Simulation summary

## orthorhombic HfTaCSn (No. 25)
DFT-PBE results
formation energy: 0.58 eV/atom

## rhombohedral ordered Ga0.25Al0.75As0.75P0.25 (No. 160)
DFT-PBEsol results
formation energy: -0.43 eV/atom

## monoclinic Pb4C3Ge (No. 8)
SevenNet-0 (machine-learned potential) results
formation energy: 0.69 eV/atom

## orthorhombic ZrTaTi2Si4 (No. 47)
DFT (LDA) results
formation energy: -0.53 eV/atom

## M'-type YTaO4
DFT-r2SCAN results
remark: doubtful: it includes the strain energy of another functional's geometry
formation energy: -3.60 eV/atom
measured: formation enthalpy = -2067 kJ/mol (M' monoclinic, powder, 298 K, oxide melt solution calorimetry with literature oxide enthalpies)

## In4AlP3Sb2 (R3m)
DFT-PBEsol results
formation energy: -0.11 eV/atom

## hexagonal Mg2PbSi (No. 194)
DFT-r2SCAN results
formation energy: 0.42 eV/atom

## Li3As2SbO6 (C2/m)
DFT-r2SCAN results
remark: doubtful: it includes the strain energy of another functional's geometry
formation energy: -1.30 eV/atom